DFT results

PET-MAD-S 1.6+D3(BJ) (machine-learned potential) run on Sb2SeTe2 (space group R3m) finished: volume = 30.7 Å³ per atom [experimental value: Sb2SeTe2 (R-3m): volume = 30.32 Å³/atom (302 K, diffraction)]
DFT-PBEsol run on PtPd3Te4 (space group P-3m1) finished: formation energy = -0.34 eV per atom
DFT-PBE run on TiIrO4 (space group P21/c) (remark: without LO-TO splitting) finished: highest zone-center phonon frequency = 626 cm⁻¹
WC run on Tl (space group P63/mmc), (11-20) surface, 6.9 Å film finished: work function = 3.75 eV [experimental value: Tl (P63/mmc): work function = 4.02 eV]
DFT-PBEsol run on Ni3Pt (space group Cmmm), Cu-on-Ni substitution (next to 8 Ni and 4 Pt), doped with 8.33% copper (remark: doubtful) finished: net spin moment of the cell = 7.749 μB
DFT-r2SCAN run on Fe4HfMnO8 (space group F-43m) (remark: not the ground state) finished: net magnetic moment = 1.64 μB per atom
DFT-PBE run on ordered Hg0.5Zn0.5Se (11-20) surface (space group R3m), 4.2 Å thin film finished: ionization potential = 5.67 eV
r2SCAN+D3(BJ) run on TaNbO5 (space group Pmn21) (remark: doubtful: it includes the strain energy of another functional's geometry) finished: energy of mixing from Ta2O5 and Nb2O5 in the Pmmn structure = 1.308 meV/atom